formula	space group	system	experiment	functional	remark	result
CuAgC8P6	Cm	-	-	r2SCAN+D3(BJ)	-	volume per atom 18.8 A^3/atom
tetragonal HfGeSe4	I41/a	-	-	r2SCAN	-	volume per atom 22.8 A^3/atom
hexagonal UAuGa	P63/mmc	-	-	r2SCAN	-	theoretical bandgap 0.00 eV
CsKCa2Sb2	P4mm	-	-	LDA+SOC	-	single-crystal elastic constant C13 15.91 GPa; single-crystal elastic constant C33 33.93 GPa; single-crystal elastic constant C44 4.47 GPa; Poisson's ratio (Hill) 0.323; longitudinal sound velocity vl (polycrystalline) 3.042 km s⁻¹; transverse wave speed cT in a polycrystalline solid 1.557 km s⁻¹
tetragonal yttrium oxide iodide	P4/nmm	-	-	rev-vdW-DF2	-	volume per atom 23.5 A^3/atom
triclinic BiTe2Cl4	P-1	-	-	r2SCAN+D3(BJ)	doubtful	hole eff. mass (directional harmonic avg.) 1.715 m₀
orthorhombic Co6Ag2FeNi	Amm2	-	-	GAM	doubtful: it includes the strain energy of another functional's geometry	ΔEf 0.23 eV/atom
1T-vanadium(IV) telluride	-	uniaxially strained by +1% along [0001]	-	TM	-	net magnetic moment μ 0.36 μ_B/atom
tetragonal Fe2Co5Ni	I4/mmm	uniaxially strained by -3% along [001]	-	r2SCAN	-	electronic density of states near the Fermi level (within about 0.2 eV) 0.592 states/eV per atom; near-EF spin polarization -59.36 %; max. atomic spin moment ms 2.942 Bohr magnetons; mL (most magnetic element) 0.053 Bohr magnetons; E_strained − E_unstrained 3.290 meV atom⁻¹; uniaxial stress σ (positive in tension) -2.770 GPa
orthorhombic TiRuNi3Al3	Amm2	uniaxially strained by -1.6% along [100]	-	HSE06	-	electronic density of states near the Fermi level (within about 0.2 eV) 0.385 states/eV per atom
rhombohedral W4Mo3	R-3m	(0001) in-plane biaxial strain of -1.2%	-	HSE06	-	electronic density of states near the Fermi level (within about 0.2 eV) 0.350 states/eV per atom; E_strained − E_unstrained 7.959 meV atom⁻¹; average in-plane stress (tensile positive) -6.669 GPa
tetragonal ordered SrMg0.25Zn0.75	P4/mmm	-	-	PBEsol	-	volume per atom 29.6 A^3/atom
RbGaBiH	P3m1	-	-	HSE06	-	CBM effective mass 0.02 m₀
rhombohedral ordered Hg0.5Cd0.5S0.5Te0.5	R3m	(0001) in-plane biaxial strain of +2%	-	rev-vdW-DF2	-	theoretical bandgap 0.00 eV
tetragonal Hf2Zr2O	P4/mmm	-	-	r2SCAN	-	volume per atom 18.4 A^3/atom
monoclinic Na5AuCl4	C2/m	-	-	r2SCAN-L	doubtful	CBM effective mass 0.59 m₀
rhombohedral Mo3Co3Cu	R3m	under an applied pressure of 8 GPa	-	PBEsol	-	net magnetic moment μ 0.27 μ_B/atom
cubic Li9NSe3	Pm-3m	using the Li9NS3 cell parameters	-	HSE06+BSE	-	R(589 nm) 17.16 %; real refractive index (589 nm) 2.414
Pb5SSe2Te2	R3m	-	-	HSE06	doubtful: it includes the strain energy of another functional's geometry	energy relative to the R-3m ordering with 29% unlike pairs 0.347 meV atom⁻¹
CuAuAgSn2	P3m1	-	-	PBEsol	-	lowest optical-branch frequency at the BZ center (negative for an imaginary mode) 42.75 cm⁻¹
Mo2SnS3Se3	P3m1	-	-	HSE06	-	theoretical bandgap 0.00 eV
rhombohedral platinum	R-3m	-	-	optB88-vdW	-	electronic density of states near the Fermi level (within about 0.2 eV) 1.804 states/eV per atom; average Fermi velocity 3.606 10⁵ m/s
lead barysilite (Pb3Si2O7)	-	-	-	r2SCAN	-	theoretical bandgap 2.91 eV
antiperovskite Ba3SnO	Pm-3m	-	volume = 32.34 Å³/atom (diffraction)	WC	-	volume per atom 31.7 A^3/atom
RbMnSb	P4/nmm	on the lattice of RbMnBi	-	PBEsol+DMFT	-	long-time d-shell moment in the paramagnet (maximum over sites) 4.735 Bohr magnetons; maximum equal-time d-shell moment 4.764 Bohr magnetons
NaAuH2S2	Pm	on the lattice of NaAgH2S2	-	r2SCAN	-	mean nearest-neighbor separation 1.764 Å; average distance from the Au site to its 3 nearest neighbors 2.508 Å
HfTaFe4	P-3m1	-	-	MACE-MPA-0 (machine-learned potential)	-	B0 170 GPa
triclinic magnesium pyrovanadate	-	(001) in-plane biaxial strain of +3%	-	HSE06	-	distance from O to its farthest first-shell neighbor 1.773 Å; lattice strain Δd/d0 of the (001) planes -2.889 %
tetragonal AISe	-	-	band gap = 1.24 eV (chalcopyrite, direct)	GW (G0W0 from HSE06)	-	theoretical min. direct gap 0.988 eV; median optical transition energy 5.179 eV
tetragonal RbSrCl3	P4/mbm	-	-	PBE0	-	theoretical min. direct gap 6.922 eV
monoclinic Ca4Ni4Cd	C2/m	using the Ca4Ni4Ga cell parameters	-	HSE06	-	electronic density of states near the Fermi level (within about 0.2 eV) 0.356 states/eV per atom
V3In	P4/mmm	-	V3In (A15, Pm-3n): band gap = 0 eV (a metal, no gap)	HISS	-	theoretical bandgap 0.00 eV